## BeCd5Se6 (space group P3m1)
hybrid DFT (HSE06) results
theoretical electronic band gap: 1.68 eV

## F6MgMnRb2 (space group P4/mmm)
DSH results
remark: not the ground state
theoretical electronic band gap: 9.27 eV

## Ga6AsBi5 (space group C222), on the lattice of Ga6AsSb5
DFT (r2SCAN) results
theoretical electronic band gap: 0.00 eV

## Ag2CdGeS2Se2 (space group Fmm2)
HSEsol results
theoretical electronic band gap: 1.05 eV

## anatase TiO2 (space group I41/amd), +2.25% shear strain between [001] and [100]
DD-RSH-CAM results
theoretical electronic band gap: 4.60 eV
lab value: unstrained TiO2 (anatase, I41/amd): band gap 3.15 eV

## PdSi2Zr2 (space group P4/mbm)
BEEF-vdW results
theoretical electronic band gap: 0.00 eV

## CsI6MnSc (space group P312), +3% biaxial (0001) strain at constant perpendicular cell length
DFT (PBEsol) results
theoretical electronic band gap: 1.67 eV

## RbCN (space group Pmmn), on the lattice of KCN
hybrid DFT (HSE06) results
theoretical electronic band gap: 6.60 eV

## PbS2Sn (space group Amm2)
DFT-LDA results
theoretical electronic band gap: 0.34 eV
lab value: PbS2Sn (Pnma): optical gap 1.05 eV

## Te (space group C2/c)
HSE06+D3(BJ) results
theoretical electronic band gap: 0.43 eV
lab value: Te (trigonal): band gap 0.33 eV (thermal gap)

## Ba2CdO6Se (space group Fm-3m)
sX-LDA results
theoretical electronic band gap: 1.60 eV

## Fe2S2SeTe (space group Pm), at 12 gigapascals
HSE12s results
remark: doubtful
theoretical electronic band gap: 0.28 eV

## NiPdSi2 (space group P4mm)
DFT (PBEsol) results
theoretical electronic band gap: 0.00 eV

## InMg2O6V (space group R3)
evGW0@r²SCAN results
theoretical electronic band gap: 4.05 eV

## Ga2In4Se3Te3 (space group P3m1)
N12-SX results
theoretical electronic band gap: 1.05 eV

## rock salt MgTe
rev-vdW-DF2 results
theoretical electronic band gap: 0.37 eV
lab value: MgTe (F-43m): band gap 3.6 eV